Computed values

r2SCAN+rVV10 predicts that KGeBr3 (potassium germanium tribromide) (space group P213) has a heat of formation of -1.13 eV/atom.
HSE gives Ag2SiF6 (silver fluorosilicate) (space group Fm-3m) a calculated bandgap of 4.63 eV.
HSEsol predicts that chalcopyrite ZnSnP2 (space group I-42d) has a heat of formation of -0.25 eV/atom. In the lab, ZnSnP2 (I-42d) shows a formation enthalpy of -86.6 kJ/mol.
r2SCAN+rVV10 gives LiNdSe2 (space group R-3m) a mean atomic volume of 24.6 Å³ per atom.
HSE06 with 15% exact exchange gives Ca2As (space group I4/mmm) (share: 15) a band gap calculated using HSE06 with 15% Hartree–Fock exchange of 0.19 eV.
r2SCAN+rVV10 gives MnCsIO6 (space group P312) a mass density of 4.61 g/cm^3, a decomposition energy ΔE_d (compound minus competing phases) of 10 meV per atom and an E_coh of 3.83 eV/atom.
r²SCAN gives Eu2MgF6 (space group P-3m1) a largest atomic magnetic moment of 6.82 Bohr magnetons, a μ_0M_s of 1.44 T and an energy change from FM to the most stable non-FM ordering of 2 meV per magnetic atom.
r2SCAN+rVV10 gives HfHgTl2Se4 (space group I-42m) a mass density of 8.27 g/cm^3, a decomposition energy ΔE_d (compound minus competing phases) of 68 meV per atom and an E_coh of 3.63 eV/atom.
r²SCAN predicts that NbAgRb2S4 (space group I-4) has a magnetic moment of 0.00 μB/atom.
r2SCAN+rVV10 gives In2Zn2S5 (space group R3m) a mean atomic volume of 21.8 Å³ per atom. As measured, it has a volume of 22.00 Å³/atom (diffraction).
r2SCANh predicts that cubic lead difluoride has a heat of formation of -2.56 eV/atom. As measured, it has a formation enthalpy of -676.13 kJ/mol (beta).
r²SCAN gives FeCoSe4 (space group P21/c) a calculated bandgap of 0.00 eV.